DFT results

PET-MAD-S 1.6 (machine-learned potential) predicts that the (10-10) surface of Pb3STe2 (space group P-3m1) (11.7 Å film) has a γ$_{surf}$ of 0.37 J/m^2.

PBEsol gives Fe$_{2}$SbAsS$_{2}$ (space group P-1, No. 2) a cell volume per atom of 15.0 Å³/atom.

PBEsol gives the (110) surface of fcc titanium (8.6 Å thick) a DOS within ~0.2 eV of E$_{F}$ of 1.514 states/eV per atom.

PBE predicts that the (010) surface of CoFe$_{3}$ (space group Cmmm, No. 65) (4.0 Å thick) has a magnetic moment of 2.49 Bohr magnetons per atom.

LAK gives the (001) surface of Al$_{4}$GeO$_{8}$ (space group C2/m, No. 12) (7.6 Å thick) a CBM depth below vacuum of 4.20 eV.

r2SCAN predicts that neutral Ge$_{\mathrm{Se}}$ (site 2 of 2) in SnGe$_{4}$Se$_{2}$Te$_{3}$ (space group Cm, No. 8) (30-atom supercell, elemental reference states) (remark: doubtful) has a formation energy E$_{f}$ of 1.63 eV.

PBE gives the (11-20) surface of AgAu (space group P-6m2, No. 187) (5.9 Å thick) (remark: doubtful) a DOS within ~0.2 eV of E$_{F}$ of 0.411 states/eV per atom.

PBEsol predicts that the (010) surface of BaAg2HfO4 (space group C2/m) (6.8 Å film) has a mean distance to the closest neighbouring atom of 2.063 Å, a film thickness (nucleus to nucleus) of 5.587 Å and a shortest interatomic distance of 1.941 Å.

MACE-MPA-0 (machine-learned potential) gives a neutral In-on-Al antisite in InAlAsSb (space group Pmm2) (32-atom cell, from the pure elements) a formation energy E$_{f}$ of 0.27 eV.

HSE06@PBE gives Hf$_{3}$S$_{5}$Se (space group P3m1, No. 156) a computed largest gap near E$_{F}$ of 1.410 eV and a computed occupied-unoccupied gap of 1.410 eV. Experiment gives Hf3S5Se (alloy, P-3m1) a band gap of 1.73 eV (300 K, optical absorption edge).

HSE06@PBE predicts that alpha-quartz SiO2 (space group P3221) has a computed lowest direct band-gap energy E$_{dir}$ of 7.834 eV. In experiments on SiO2 (P42/mnm), the optical gap is 8.75 eV (single crystal, 290 K, optical absorption threshold).

PW91 gives Cr4MnVO8 (space group F-43m) (remark: not the ground state) a magnetic moment of 1.33 Bohr magnetons per atom.

PBE predicts that a 2D form of VHfS$_{4}$ (space group P2/m, No. 10) (2-layer slab) has a magnetic moment of 0.17 Bohr magnetons per atom.

MACE-MPA-0 (machine-learned potential) predicts that In2GaAlAs3N (space group #6) has a cell volume per atom of 22.5 Å³/atom.

PBEsol gives rock-salt lanthanum arsenide (space group Fm-3m, No. 225) a DOS within ~0.4 eV of E$_{F}$ of 0.171 states/eV per atom.

PBEsol predicts that Al$_{9}$Rh$_{2}$ (space group P2$_{1}$/c, No. 14) has a cell length a of 6.319 Å, a lattice parameter b of 6.417 Å, a unit-cell edge length c of 8.674 Å, a density of 4.253 g/cm³, a mean distance to the closest neighbouring atom of 2.509 Å and a conventional-cell β of 95.12 deg. Measurements on Al9Rh2 (P21/c) find a = 6.35 Å (X-ray diffraction, on the paper's own axes).

HSE06@PBE gives the (11-20) surface of CuPt-ordered GaAlAs2 (space group R3m) (8.1 Å film) a computed bandgap of 1.74 eV.

PBE gives the (001) surface of SnInAu (space group C2/m, No. 12) (11.6 Å thick) a γ$_{surf}$ of 0.33 J/m^2.

PBEsol gives ZnCd$_{2}$MgS$_{4}$ (space group P3m1, No. 156) a cell length a of 4.003 Å, a unit-cell edge length c of 13.12 Å, a density of 4.037 g/cm³, a mean distance to the closest neighbouring atom of 2.426 Å and a shortest interatomic distance of 2.322 Å.

PBE gives Cd$_{4}$SeS$_{3}$ (space group P-43m, No. 215) a Debye temperature Θ$_{D}$ from the average sound velocity of 206.7 K.

r2SCAN predicts that neutral V$_{\mathrm{Nb}}$ (site 5 of 5) in MoNb$_{7}$N$_{8}$ (space group Pmm2, No. 25) (32-atom simulation cell) has a mean outward NN displacement Δr around the defect of 0.044 Å and a largest host-atom relaxation distance of 0.073 Å.

LDA gives Ga$_{2}$In$_{3}$Al$_{3}$N$_{8}$ (space group Cm, No. 8) (remark: doubtful: it includes the strain energy of another functional's geometry) a formation energy of -1.00 eV per atom.

SevenNet-0 (machine-learned potential) predicts that rock-salt calcium selenide (space group Fm-3m, No. 225) has a cell volume per atom of 26.5 Å³/atom.

PBE+D3(BJ) predicts that selenium disulfide (SeS$_{2}$) (space group C2, No. 5) has a cell volume per atom of 23.7 Å³/atom.